DFT results

Compound; Symmetry; System; experiment; Theory; Volume [Å³ per atom]
PdGeS4; P2/m; -; -; vdW-DF-C09; 19
rock-salt GaTe; Fm-3m; -; GaTe (C2/m): volume = 29.94 Å³/atom (diffraction); optB88-vdW; 26
AlNiRuTa; P4mm; -; -; r²SCAN; 14
Heusler InAg2Li; -; -; volume = 17.72 Å³/atom (diffraction); r²SCAN; 18
Cu2ZnSiSe4; I-42m; -; -; PET-OMat-S (machine-learned potential); 22
Sn3CdZnO8; Cm; +1% uniaxial strain along [010]; -; r²SCAN; 13
AuAs; P4/nmm; -; -; rev-vdW-DF2; 20
GeS2; I-42d; -; volume = 22.88 Å³/atom (diffraction); SevenNet-0 (machine-learned potential); 25
Ba3LaO4; C2/m; -4.5% biaxial strain in the (001) plane; -; WC; 18
Hg3S2Se; Cmc21; -; -; GGA-PBEsol; 26
ThK2I6; P-31m; -; -; rVV10; 47
GaSb3STe5; R3m; -; -; rVV10; 31
LaLuS2; R-3m; -; -; SevenNet-l3i5 (machine-learned potential); 22
ZrHf2SeTe5; P3m1; at 6 GPa; -; HSE06+D3(BJ); 24
wolframite-type ScNbO4; P2/c; -; -; r2SCAN-L; 12
MnCoNi3; Cm; -; -; r2SCAN+rVV10; 11